Computed values

When rhombohedral lithium metagallate (#166) (using the LiInO$_{2}$ cell parameters) is calculated with PBE0@PBE, the calculated direct band gap is 4.465 eV. When unstrained LiGaO2 (Pna21) is measured, the band gap is 5.6 eV (powder, optical band gap).
When trigonal ZnMgO$_{2}$ (#156) (biaxial ε$_{∥}$ = +1.5%, (0001) plane) is calculated with HSE06@PBE, the calculated direct band gap is 3.691 eV. Measurements on ZnMgO2 (alloy, P63mc) find a band gap of 4.5 eV (film).
When orthorhombic ditantalum pentoxide (#25) (uniaxial [010] strain of -2.4%) is calculated with HSEsol, the calculated direct band gap is 4.074 eV. Experiment gives unstrained Ta2O5 (Amm2) a band gap of 4.0 eV (powder, diffuse reflectance).
We ran r²SCAN on Mo2Se3Te (P3m1) (-0.75% biaxial strain in the (0001) plane) and found that its calculated direct band gap is 1.240 eV. When Mo2Se3Te (alloy, P63/mmc) is measured, the optical gap is 1.42 eV (1 layer, photoluminescence peak).
We ran RPBE on SnSiO4 (P21/c) and found that its calculated direct band gap is 2.236 eV.
When 2H-silver gallate (#194) is calculated with GW (G0W0@PBE), the calculated direct band gap is 2.805 eV. In experiments on AgGaO2 (Pna21), the band gap is 2.19 eV (powder).
We ran GW (G0W0@PBE) on cubic Si$_{3}$C$_{5}$ (#215) (biaxial ε$_{∥}$ = -2.25%, (001) plane) and found that its calculated direct band gap is 1.956 eV.
We ran GGA-PBE on trigonal AlBP$_{2}$ (#156) (biaxial ε$_{∥}$ = -2%, (0001) plane) and found that its calculated direct band gap is 1.065 eV.
We ran PBE+D3(BJ) on monoclinic AlGa$_{2}$PAs$_{2}$ (#5) and found that its calculated direct band gap is 1.347 eV.
When hexagonal AlB$_{2}$N$_{3}$ (#194) is calculated with GGA-PBE, the calculated direct band gap is 2.331 eV.
When ZrSnSSe3 (P3m1) (-1% biaxial strain in the (0001) plane) is calculated with r²SCAN, the calculated direct band gap is 1.121 eV.
We ran HSE06@PBE on SnSiGeO6 (P1) (+2.4% biaxial strain in the (010) plane) and found that its calculated direct band gap is 4.899 eV.
When β-moly disilicide is calculated with HSE, the calculated direct band gap is 1.141 eV.
When trigonal ZnCdTe$_{2}$ (#156) is calculated with GW (G0W0@PBEsol), the calculated direct band gap is 1.279 eV.
We ran LDA on rhombohedral GaInSe$_{2}$ (#160) (uniaxial ε_[1$\bar{1}$00] = +4.5%, ε$_{⊥}$ = 0) (remark: doubtful: the gap is so narrow that the bands may be crossed or inverted) and found that its calculated direct band gap is 0.157 eV.
We ran GGA-PBE on monoclinic AlSc$_{2}$N$_{3}$ (#15) (+1.5% biaxial strain in (100), no Poisson relaxation) and found that its calculated direct band gap is 1.575 eV.